PBEsol+SOC gives Mn3N (space group P6322) (remark: not the ground state) a density of electronic states g(E) within roughly 0.2 eV on either side of the Fermi level of 0.975 states/eV per atom, a maximum local spin moment of 2.573 μB and a largest orbital moment magnitude on any atom of 0.014 μB. OFR2 predicts that SrAuIn2Ge (space group I4mm) (-0.5% axial strain in the [110] direction) has a density of electronic states g(E) within roughly 0.2 eV on either side of the Fermi level of 0.245 states/eV per atom, an energy relative to the unstrained structure of 0.086 meV atom⁻¹ and a uniaxial stress (+ tensile, − compressive) of -0.400 GPa. DFT-r2SCAN gives Ag2CdSnSeSTe2 (space group Cm) a cell volume per atom of 29.9 Å3/atom. DFT-r2SCAN predicts that Ta3W3Li4 (space group Amm2) has a cell volume per atom of 16.8 Å3/atom. DFT (LDA) gives CoRhF6 (space group R-3) a net spin moment of 0.49 μB/atom. MACE-MPA-0 (machine-learned potential) gives W2RuCuAl8 (space group P312) an arithmetic mean of the Voigt and Reuss shear moduli of 53.52 GPa, a polycrystalline Young's modulus (Hill) of 142.6 GPa, a second-order elastic constant C11 of 191.1 GPa, a second-order elastic constant C12 of 117.5 GPa, a second-order elastic constant C13 of 99.01 GPa and a second-order elastic constant C33 of 266.8 GPa. DFT-HSE06 predicts that Cd2Mg3ZnTe6 (space group P1) (remark: doubtful: it includes the strain energy of another functional's geometry) has a CdZn2Te3–CdMg2Te3 mixing energy (Cc endmembers as reference) of 3.502 meV atom⁻¹. DFT-HSE06 gives Nb2RuNi (space group P4/mmm) a bulk modulus B of 230 GPa. PET-OMAD-S (machine-learned potential) predicts that Y3Lu3WO12 (space group R3) has a speed of sound (shear waves, polycrystal) of 2.866 km/s and a Θ_D (elastic) of 404.0 K. DFT-PBEsol gives ordered Mg0.5Cd0.5Se (space group P4/mmm) a minimum optical phonon frequency ω_min at the Γ point (imaginary modes negative) of 49.20 cm-1. DFT-PBEsol predicts that TiRh7 (space group Fm-3m) (+3% biaxial strain in the (001) plane, other dimensions held) has a minimum optical phonon frequency ω_min at the Γ point (imaginary modes negative) of 104.4 cm-1. Experiment gives SbNS2F6 (C2/m) a = 9.74, b = 6.644, c = 5.334 Å (single crystal, 183.2 K, single-crystal X-ray diffraction, on the paper's own axes). r2SCAN+D3(BJ) predicts that SbNS2F6 (space group C2/m) has a unit-cell edge length a of 9.590 angstrom, a length of lattice vector c of 5.264 angstrom, a ρ_calc of 3.185 g/cm3, a mean NN distance of 1.773 angstrom, a conventional-cell β of 90.60 ° and a shortest center-to-vertex distance in the F coordination polyhedron of 1.892 angstrom. DFT-HSE06 predicts that Sn2Si3C4Ge (space group P3m1) has a minimum optical phonon frequency ω_min at the Γ point (imaginary modes negative) of 72.98 cm-1. DFT-HSE06 predicts that HfPtZn2 (space group Fm-3m) has a density of electronic states g(E) within roughly 0.2 eV on either side of the Fermi level of 0.266 states/eV per atom and a mean Fermi speed of 5.302 10⁵ m/s. DFT-r2SCAN predicts that VMoP2 (space group Pmm2) (3 + 3 superlattice) has an electron-phonon coupling parameter of 0.317 and a mean free path of electrons at room temperature of 5.400 nm. DFT-r2SCAN gives IrGe (space group P2_13) (using the CoGe cell parameters) a minimum optical phonon frequency ω_min at the Γ point (imaginary modes negative) of 142.0 cm-1. Experiment gives CaCuO2 (P4/mmm) a band gap of 1.5 eV. HSEsol predicts that infinite-layer CaCuO2 has a calculated band gap of 0.00 eV. BEEF-vdW gives Zr4CuPdAs6 (space group I-42m) a cell volume per atom of 19.1 Å3/atom. PET-OMat-S (machine-learned potential) gives ordered PbS0.25Te0.75 (space group R3m) (remark: doubtful: it relaxed to a cell whose proportions differ from the given one's by over 8%) a cell volume per atom of 43.5 Å3/atom. DFT-PBEsol predicts that TaNb2Au6Pb3 (space group Cmmm) (using the TaNb2Au6Ga3 cell parameters) has a density of electronic states g(E) within roughly 0.4 eV on either side of the Fermi level of 0.470 states/eV per atom. DFT-r2SCAN gives In3YSb2S6 (space group Cm) an enthalpy of formation of -0.75 eV atom⁻¹. SevenNet-l3i5 (machine-learned potential) predicts that In5AlP4Sb2 (space group P3m1) has a cell volume per atom of 28.5 Å3/atom. DFT-HSE06 predicts that PtCd2In (space group P4/mmm) (remark: doubtful: it includes the strain energy of another functional's geometry) has an enthalpy of formation of -0.23 eV atom⁻¹. DFT-PBEsol gives ordered Hf0.5Zr0.5O2 (space group I-4m2) ((001) biaxial strain, ε = +1.5%) an energy relative to the unstrained structure of 5.235 meV atom⁻¹ and a mean in-plane stress σ_∥ (positive = tensile) of 4.156 GPa.